Computed values

We ran r2SCAN+rVV10 on Sr5P2 (space group C2/c) and found that its volume is 35.1 Å3/atom.

When Y3Al3Si (space group Imm2) is calculated with DFT-r2SCAN, the volume is 23.1 Å3/atom.

We ran DFT-r2SCAN on Ba2Mg6RhZn (space group R-3m) and found that its volume is 27.9 Å3/atom.

When Rb5HfS4 (space group Pmmn) is calculated with r2SCAN+rVV10, the volume is 38.7 Å3/atom.

When Li2AgNpSe4 (space group P2/m) is calculated with DFT-r2SCAN, the volume is 22.0 Å3/atom.

We ran r2SCAN+rVV10 on Ca5SbP2 (space group I4/mcm) and found that its volume is 26.6 Å3/atom.

We ran DFT-r2SCAN on YMn3Ni2 (space group Amm2) and found that its volume is 15.7 Å3/atom.

When Ba6P3Cl2 (space group C2/m) is calculated with r2SCAN+rVV10, the volume is 38.1 Å3/atom.

When Tl2MnSiS4 (space group P-1) is calculated with r2SCAN+rVV10, the volume is 25.0 Å3/atom.

When CuNb2Se4S2 (space group C2/m) is calculated with r2SCAN+rVV10, the volume is 21.0 Å3/atom.

When Cs6Br5 (space group C2/m) is calculated with r2SCAN+rVV10, the volume is 51.7 Å3/atom.

We ran DFT-PBE on Cd2Re2O7 (space group Fd-3m) and found that its volume is 12.6 Å3/atom. When it is measured, the volume is 12.13 Å³/atom (diffraction).